Computed values

At the r²SCAN+rVV10 level, SrCu2SnSe4 (space group Ama2) shows a crystallographic density Dx of 5.48 g/cc, an energy relative to the most stable decomposition products of 30 meV/atom and a cohesive energy of 3.87 eV per atom.

At the DFT (r2SCAN) level, a neutral vacant Zr site in Pb13Cu2Pd11Zr13 (space group R3, #146) (Zr-rich growth conditions) shows an E_f of 0.76 eV.

In the lab, InCuS2 (I-42d) shows a band gap of 1.5 eV (optical absorption and thermoreflectance). According to DFT (r2SCAN), roquesite (InCuS2) has a calculated energy gap of 0.35 eV.

At the r²SCANh level, Lu4BiTa11O36 (space group P-1) shows a heat of formation of -3.14 eV per atom.